Simulation summary

CuTlAs (P4/nmm) by r2SCAN meta-GGA -> rms electron velocity at the Fermi level 6.91 10⁵ m/s, intraband plasma frequency for a-axis polarisation 5.52 eV, plasma frequency along the b axis 5.52 eV, unscreened plasma frequency along c 2.66 eV
ScMoO4 (Pbcn, #60) by r²SCAN+U with independent particles and r²SCAN+U's gap -> polarization anisotropy of the absorption onset 0.34 eV, high-frequency dielectric constant ε∞ in the independent-particle approximation 6.74, α at λ = 589 nm 10.70 per μm, theoretical maximum solar cell efficiency for a film 50 nm thick 13.5 %
Sr3Ni4Zn4 (Immm) by r2SCAN meta-GGA -> Ep,mid/Ep,max of the three principal plasma energies 0.85, fraction of incident solar radiation absorbed by a flat surface 37 %, light transmittance τv of a layer of thickness 200 nm under daylight illumination 0.00 %, quasi-static Q_LSPR (−ε1/ε2) at 555 nm 0.36, power reflection coefficient at 555 nm 61 %, difference in %R between polarizations (λ = 555 nm) 2 points
Ag5Au4Zn2 (P2/m) by r2SCAN meta-GGA -> shear modulus of elasticity 28 GPa, modulus of elasticity in tension 77 GPa
ScZr4N4 (I4/m, #87) by r2SCAN meta-GGA -> formation enthalpy -1.8 eV/atom
Hf2FeSi2 (C2/m) by r2SCAN meta-GGA -> maximum local moment m_max 1.52 Bohr magnetons, magnetisation μ0M 0.00 T, Fermi-level spin polarization magnitude 0.00 %, energy by which FM order is favored over the best competing order -67 meV per magnetic atom
CrTiTaO6 (P42nm, #102) by r2SCAN meta-GGA -> bulk modulus K 234 GPa
BaAs3 (C2/m, #12) by r2SCAN meta-GGA -> formation enthalpy -0.8 eV/atom
MgGaF5 (C2/c, #15) by r2SCAN meta-GGA -> calculated smallest direct gap 6.55 eV
verbeekite (palladium diselenide) by Boltzmann equation in r²SCAN -> wave-like tunneling fraction of the lattice thermal conductivity at room temperature from the Boltzmann transport equation with r2SCAN 0.73 %, r2SCAN anisotropy ratio (max/min) of the lattice thermal conductivity κL at room temperature 2.33, lowest directional κL at room temperature (r2SCAN) 4.92 W/(m·K), mode-averaged phonon linewidth normalized by frequency at room temperature with the r2SCAN meta-GGA 0.6 %, orientation-averaged phonon thermal conductivity at room temperature from r²SCAN Boltzmann transport calculations 8.26 W/(m·K) [experimental value: PdSe2 (Pbca): thermal conductivity = 9.4 W/(m K) (nanostructure, 9.6 nm, in the basal plane, 295 K, suspended thermal bridge)]
CdAlSbTe (R3m, #160) by Boltzmann equation in r²SCAN+rVV10 -> wave-like tunneling fraction of the lattice thermal conductivity at room temperature from the Boltzmann transport equation with r2SCAN 0.47 %, lattice thermal conductivity anisotropy κ_max/κ_min at room temperature (dispersion-corrected r2SCAN) 1.39, minimum over directions of the lattice thermal conductivity (LTC) at room temperature using r²SCAN with a dispersion correction 6.56 W/(m·K), mode-averaged phonon linewidth normalized by frequency at room temperature in r2SCAN with van der Waals corrections 1.0 %, orientation-averaged phonon thermal conductivity at room temperature from r²SCAN Boltzmann transport calculations 8.26 W/(m·K)
Ga2GeTe (I-42d, #122) by DD-r²SCANH with spin-orbit coupling -> Eg^dir − Eg (DD-r2SCANH) 0.00 eV